SevenNet-0+D3(BJ) (machine-learned potential) predicts that Al2GaP3 (space group P3m1) (same cell size and shape as GaAl2As3) (remark: without LO-TO splitting) has a highest Γ-point phonon frequency of 373 cm⁻¹. SevenNet-0 (machine-learned potential) predicts that CoNiF4 (space group Cmmm) (remark: without LO-TO splitting) has a highest Γ-point phonon frequency of 429 cm⁻¹. Experimentally, unstrained HgS (P3121) has a highest zone-centre phonon of 342 cm⁻¹ (Raman and infrared spectroscopy). CHGNet 0.3.0+D3(BJ) (machine-learned potential) gives wurtzite mercury(II) sulfide (same cell size and shape as CdS) (remark: without LO-TO splitting) a highest Γ-point phonon frequency of 293 cm⁻¹. PET-MAD-S 1.6 (machine-learned potential) gives BiHSr2 (space group P4/mmm) (remark: without LO-TO splitting) a highest Γ-point phonon frequency of 708 cm⁻¹.